Computed values

According to PBE+D3(BJ)+U, PbZnTe₂ (P6̄m2) (at 0.5 GPa) has a computed direct band gap of 0.513 eV.

Experiment gives unstrained MoTe2 (P63/mmc) a smallest direct gap of 1.03 eV (room-temperature photoluminescence). According to LDA, α-molybdenum ditelluride (uniaxial ε_[112̄0] = +1.5%, ε⊥ = 0) has a computed direct band gap of 0.930 eV.

According to SCAN, Sr2OCl2 (Cmmm) (on the lattice of Sr2OBr2) has a computed direct band gap of 4.135 eV.

At the r2SCAN level, MgCd2S3 (Cmc21) shows a computed direct band gap of 2.307 eV.

According to HSE06, a sheet of HfSnS2Se2 has a computed direct band gap of 1.666 eV.

At the PBE level, a sheet of PTeBiSe2 shows a computed direct band gap of 0.501 eV.

According to revPBE, GeSi2 (P3m1) (-2.4% biaxial strain in the (11-20) plane) has a computed direct band gap of 0.939 eV.

According to LAK, Ag₂PdO₂ (Immm) ([010]–[001] shear strain: +0.75%) has a computed direct band gap of 1.129 eV.

At the GLLB-SC level, AlB₅N₆ (Cm) ((001) biaxial strain, ε = +2.4%) shows a computed direct band gap of 8.084 eV.

According to PBE, InGaAl₂P₄ (Cm) ((001) biaxial strain, ε = -4.5%) has a computed direct band gap of 1.400 eV.

According to HSE06@PBE, Tl₂SnF₆ (P3̄m1) has a computed direct band gap of 5.334 eV.

According to PBEsol, Ba₂ZrTiO₆ (Fm3̄m) (relaxed from R3m) has a computed direct band gap of 2.336 eV.